DFT results

[r2SCAN+rVV10] Ba(SH)Br (P63mc): G = 6 GPa, modulus of elasticity in tension = 17 GPa
[the Bethe-Salpeter equation for an X-ray absorption spectrum (on r2SCAN's bands)] LaNb7O19 (P321) (remark: at one of O's 10 sites): BSE absorption cross-section at the first O K-edge peak = 1.96 Mb
[PBEsol, from the optical spectrum] NaB6 (Pm-3m), wavelength: 800, thickness: 10: free-carrier plasma frequency ωp = 4.85 eV
[DFT-r2SCAN] Y6MoO12 (R-3): κL along a at room temperature (BTE, r2SCAN) = 3.25 W/(m·K), b-axis lattice thermal conductivity at room temperature from the Boltzmann transport equation with r2SCAN = 3.25 W/(m·K), κph ∥ c (300 K, BTE, r2SCAN) = 4.33 W/(m·K), phonon mean free path at which the normalized cumulative κL reaches 0.5 (BTE with r2SCAN, T = 300 K) = 31.0 nm, Tr(κL)/3 of the isotopically pure material at room temperature (BTE, r2SCAN functional) = 3.61 W/(m·K), four-phonon contribution to the total scattering rate of heat-carrying phonons at room temperature (BTE, r2SCAN) = 11.1 %
[DFT-r2SCAN] Ca3Ga2Ge4O14 (calcium gallogermanate) (C2), (1 0 0)-oriented surface: E_vac − E_VBM = 6.9 eV
[vdW-DF3-opt2] Mg2Al2Se5 (P-3m1): average volume per atom = 23 Å3/atom
[DFT-r2SCAN] Ca3UO6 (R-3), (01-12) surface: surface energy per unit area = 1.0 J/m^2
[r2SCAN+rVV10] Pr4GaGe3 (Pmm2): theoretical density = 6.85 g/cm³, energy relative to competing phases = 18 meV atom⁻¹, density of states at the Fermi level = 0.47 per eV per atom
[r2SCAN+rVV10] LiPt (P-6m2): formation energy = -0.6 eV atom⁻¹
[r2SCAN+rVV10] MnIn2F6 (P-1): net magnetic moment μ = 0.0 Bohr magnetons per atom
[DFT-r2SCAN] CaAg2Ga(1 0 0) surface (Pnma): electron work function = 2.8 eV
[r2SCAN+rVV10] Ho2MgSn2 (P4/mbm): a* − b* = -3.3
[r2SCAN+U+rVV10] MoI3 (molybdenum(III) iodide) (P63/mcm): maximum local magnetic moment = 2.47 μ_B, saturation magnetic polarisation Js = 0.00 T, energy advantage of parallel spin alignment over the best alternative arrangement = -92 meV per magnetic atom
[DFT-HSE06] BiTiNbO6 (P1): average volume per atom = 13 Å3/atom
[a model fitted to full electron-phonon transport (PBEsol, on bands fitted to HSE06's, with spin-orbit coupling)] Cs2Ag2HfS4 (C222): maximum p-type power factor (direction-averaged, from a model fitted to full matrix elements) = 4.2 μW/(cm K²), optimal orientation-averaged n-type S²σ from a model fitted to full e-ph matrix elements = 5.3 μW/(cm K²)
[DFT-PBEsol] LaAg4Ga2(1 5 0) surface (Cmmm): electron work function = 4.0 eV
[DFT-r2SCAN] Co3Al2Si (P4/mmm): maximum local magnetic moment = 0.69 μ_B, saturation magnetic polarisation Js = 0.25 T, magnitude of the spin polarization at the Fermi level = 62 %, energy advantage of parallel spin alignment over the best alternative arrangement = 13 meV per magnetic atom
[DFT-r2SCAN] Ca11Cd4In9 (Cmmm): formation energy = -0.5 eV atom⁻¹
[DFT-r2SCAN] MgRu2O6(1 1 0) surface (P42/mnm): surface energy per unit area = 1.1 J/m^2
[DFT-r2SCAN] Mn6Fe7 (I4/mmm): spectral width of the hyperbolic region = 0.00 eV, chroma = 2, CIE 1976 lightness (L*) = 80, a* (CIE 1976 L*a*b*) = 2, CIE 1976 colour parameter b* = -1, minimum plasma frequency over polarization directions = 1.19 eV
[DFT-r2SCAN] TiPtSi (Pnma): net magnetic moment μ = 0.0 Bohr magnetons per atom
[rev-vdW-DF2] TeO2 (tellurium(IV) oxide) (P212121): theoretical density = 5.83 g/cm³, energy relative to competing phases = 10 meV atom⁻¹ [experiment: TeO2 (phase not stated): density = 5.91 g/cm³ (one of two forms listed, form not named)]
[DFT-r2SCAN] LaIr2Ge2(1 0 0) surface (P4/nmm): electron work function = 4.0 eV
[DFT-HSE06] La3Ga5HfO14 (P321): theoretical smallest direct band-gap energy Eg,dir = 5.64 eV, theoretical Eg (with SOC) = 5.57 eV, theoretical density = 6.30 g/cm³, energy relative to competing phases = -2 meV atom⁻¹
[r2SCAN+rVV10] KSrN4 (I41/amd), (210) surface: electron work function = 1.8 eV
[r2SCAN+rVV10] YSbSe3 (P21/m): static εr = 18
[DFT-r2SCAN] LiCu2O2 (Pnma): formation energy = -1.1 eV atom⁻¹ [experiment: formation enthalpy = -555.8 kJ/mol (powder, 298 K, HCl solution calorimetry at room temperature)]
[r2SCANh, of the electrons alone, at long wavelengths] Pb4Hf3TiO12 (Pm): optical birefringence = 0.055, refractive index = 2.298
[Boltzmann equation in r2SCAN+rVV10] BaSe2S (P-421m): Wigner coherence term as a fraction of the total lattice thermal conductivity at room temperature (r2SCAN, Boltzmann transport) = 7.27 %, κL,max/κL,min at room temperature (r2SCAN, BTE) = 1.04, κ_lat along the lowest-conductivity axis (T = 300 K, BTE, r²SCAN) = 1.33 W/(m·K), mean phonon Γ/ω at room temperature (r2SCAN BTE) = 3.00 %, r2SCAN BTE lattice thermal conductivity at room temperature, averaged over x, y and z = 1.36 W/(m·K)
[r2SCAN+rVV10] Hg2Cd2ZnTe5(1 0 0) surface (C2): E_vac − E_VBM = 5.2 eV
[r2SCAN, from the optical spectrum] Ti4GeC3 (P63/mmc): free-carrier plasma frequency ωp = 3.83 eV
[linear response in r2SCAN] Sc5SbTe4 (I4/m): electron-phonon coupling parameter λel-ph = 0.56